{"formula": "GeRuSiO6", "sg": "No. 162", "xc": "r2SCAN", "computed Eg (direct) [eV]": 0.56}
{"formula": "La2ZrO5", "sg": "No. 59", "xc": "r2SCAN", "computed Eg (direct) [eV]": 3.62}
{"formula": "CuHfO3", "sg": "P21", "xc": "r2SCAN", "computed Eg (direct) [eV]": 0.55}
{"formula": "fluorite CdF2", "sg": "Fm-3m", "xc": "HSE06", "computed Eg (direct) [eV]": 5.80, "computed SOC-corrected band gap [eV]": 5.20, "measured": "smallest direct gap 8.7 eV, band gap 8.0 eV (approximate value)"}
{"formula": "Y4InN5", "sg": "No. 87", "xc": "PBEsol", "computed Eg (direct) [eV]": 1.41}
{"formula": "TiGeO3", "sg": "No. 148", "xc": "r²SCAN+U+rVV10", "computed Eg (direct) [eV]": 1.66}
{"formula": "NaIrO2", "sg": "No. 166", "xc": "r²SCANh", "computed Eg (direct) [eV]": 3.16, "volumetric mass density [g/cm^3]": 9.36, "ΔE vs. competing phases [meV/atom]": 15}
{"formula": "ZrSiSe4", "sg": "Cmc21", "xc": "r²SCAN+rVV10", "computed Eg (direct) [eV]": 0.72}
{"formula": "NaAg2Cu2Fe5Se10", "sg": "No. 16", "xc": "HSE06", "computed Eg (direct) [eV]": 1.74, "computed SOC-corrected band gap [eV]": 1.63}
{"formula": "ordered Sn0.5Ge0.5N", "sg": "No. 122", "xc": "HSE06", "computed Eg (direct) [eV]": 1.04}
{"formula": "Rb3Na2SiP3", "sg": "No. 64", "xc": "LAK", "computed Eg (direct) [eV]": 1.80, "computed SOC-corrected band gap [eV]": 1.64}
{"formula": "CaMnSi2O6", "sg": "C2/c", "xc": "r²SCAN+U", "computed Eg (direct) [eV]": 3.89}
{"formula": "CaMn2GeN4", "sg": "No. 63", "xc": "r2SCAN", "computed Eg (direct) [eV]": 1.60}
{"formula": "PbMg2O4", "sg": "Pnma", "xc": "HSE06", "computed Eg (direct) [eV]": 2.18}
{"formula": "Fe3CrO6", "sg": "Cm", "xc": "HSE06", "computed Eg (direct) [eV]": 3.23, "volumetric mass density [g/cm^3]": 4.80, "ΔE vs. competing phases [meV/atom]": 32}
{"formula": "CaY2O4", "sg": "Fd-3m", "xc": "r²SCANh", "computed Eg (direct) [eV]": 5.77, "computed SOC-corrected band gap [eV]": 5.66, "volumetric mass density [g/cm^3]": 4.25, "ΔE vs. competing phases [meV/atom]": 58}
{"formula": "LiFe2(PO4)3", "sg": "No. 148", "xc": "r²SCAN+U", "computed Eg (direct) [eV]": 0.30}
{"formula": "LiBH4", "sg": "No. 62", "xc": "r2SCAN", "computed Eg (direct) [eV]": 7.60}
{"formula": "Ta2NbO8", "sg": "No. 12", "xc": "r²SCANh", "computed Eg (direct) [eV]": 3.91, "volumetric mass density [g/cm^3]": 6.66, "ΔE vs. competing phases [meV/atom]": 45}
{"formula": "FeAl2VO6", "sg": "No. 146", "xc": "r²SCAN+U", "computed Eg (direct) [eV]": 1.10}
{"formula": "Rb4KBaMg8Ga8(NO)F48·2H2O", "sg": "No. 1", "xc": "HSE06", "computed Eg (direct) [eV]": 3.03, "computed SOC-corrected band gap [eV]": 3.03}
{"formula": "CoGaNbO6", "sg": "No. 13", "xc": "r²SCAN+U", "computed Eg (direct) [eV]": 1.43}
{"formula": "Sc2O3", "sg": "No. 7", "case": "spin polarisation off", "xc": "r2SCAN", "computed Eg (direct) [eV]": 4.30, "measured": "Sc2O3 (cubic, Ia-3): band gap 6.0 eV"}
{"formula": "MoO3", "sg": "No. 13", "case": "spin polarisation off", "xc": "r²SCAN+rVV10", "computed Eg (direct) [eV]": 2.32, "measured": "MoO3 (orthorhombic alpha-MoO3, Pnma): smallest direct gap 3.2 eV (nanostructure, diffuse reflectance spectroscopy)"}